## Al4NAs2Sb [I-4], on the lattice of Ga4NAs2Sb
HSEsol+SOC results
calculated energy band gap: 0.6 eV

## rhombohedral GaHf2N [R-3m, rhombohedral]
r²SCAN results
calculated energy band gap: 0.0 eV

## Cu2ZnSnS4 [I-4]
HSE06 results
calculated energy band gap: 1.3 eV

## monoclinic CsBrCl [C2/m, monoclinic]
B3PW91 results
calculated energy band gap: 3.8 eV

## trigonal NaRbTeCl6 [P312, trigonal], in the unit cell of RbNaTeBr6
HSE06 results
calculated energy band gap: 3.9 eV

## tetragonal Ga3InBa [I-4m2, tetragonal], biaxially strained by +3% in the (001) plane
MS2 results
calculated energy band gap: 0.0 eV

## rhombohedral IrGe [R-3m, rhombohedral]
r²SCAN results
calculated energy band gap: 0.0 eV
observed: IrGe (Pnma): band gap 0 eV (a metal, no gap)

## FrKI2 [R-3m]
LDA results
calculated energy band gap: 3.3 eV

## trigonal TlNaS [P3m1, trigonal]
GW (G0W0 from HSE06) results
calculated energy band gap: 2.7 eV

## zinc-blende ZnSe, +1.5% [110] uniaxial strain
r²SCAN+D3(BJ) results
calculated energy band gap: 1.9 eV
observed: unstrained ZnSe (F-43m): band gap 2.69 eV (direct)

## CaWO4 [I41/a], -0.75% biaxial strain in the (001) plane
mBJ results
calculated energy band gap: 5.2 eV

## monoclinic Cd2MgSeSTe [Cm, monoclinic], biaxially strained by +3% in the (001) plane
vdW-DF2 results
calculated energy band gap: 0.6 eV